We ran optB88-vdW on scheelite-type barium tungstate and found that its elastic constant C33 is 85.6 GPa, its elastic constant C44 is 28.7 GPa and its elastic constant C66 is 36.8 GPa.
We ran r²SCAN+D4 on YMnO3 in P63cm and found that its net magnetic moment is 0.3 μB/atom. When YMnO3 (hexagonal, P63cm) is measured, the saturation moment per atom is 0.04 μB (in a saturating field, average per Mn over oxygen-deficient strained film on Al2O3 with coexisting ferromagnetic and antiferromagnetic regions, SQUID magnetometry).
When tetragonal bismuth oxybromide in P4/nmm, No. 129 is calculated with HSE06, the volume is 23 Å³/atom. When BiOBr (P4/nmm) is measured, the volume is 20.64 Å³/atom (diffraction).
We ran HSEsol on B20 cobalt monosilicide and found that its elastic constant C33 is 457 GPa, its elastic constant C44 is 147 GPa and its elastic constant C66 is 147 GPa. In experiments on CoSi (P213), the C44 is 115.9 GPa (single crystal, 300 K).
We ran r²SCAN+rVV10, corrected for spin-orbit coupling on PbCl2-type barium iodide and found that its formation energy is -2.1 eV/atom. Measurements on it find a formation enthalpy of -144.7 kcal/mol (298.15 K).
When 1T-chromium ditelluride is calculated with PBE+U, the formation energy is -0.2 eV/atom.
We ran r²SCANh on wolframite-type manganese molybdate (remark: in its own antiferromagnetic order) and found that its net magnetic moment is 0.0 μB/atom.
When L12 ZrRh3 is calculated with vdW-DF-cx, the isotropic shear modulus is 125 GPa, the isotropic Young's modulus is 318 GPa, the isotropic Poisson's ratio is 0.276, the elastic constant C11 is 352 GPa, the elastic constant C12 is 178 GPa and the elastic constant C13 is 178 GPa.
We ran DD-r²SCANH with spin-orbit coupling on Li2In2GeS6 in Cc, No. 9 (structure relaxed at the r²SCAN level) and found that its calculated band gap is 3.8 eV. In the lab, it shows a band gap of 3.45 eV.
When 413 MAX phase AlTi4N3 is calculated with SCAN, the formation energy is -1.7 eV/atom.
We ran PBE on layered perovskite distrontium ruthenate and found that its volume is 14 Å³/atom. Experimentally, it has a volume of 13.56 Å³/atom (diffraction).
When RbClO3 in R3m is calculated with B3LYP (remark: the highest of several in any direction), the LO phonon at Γ is 1012 cm⁻¹.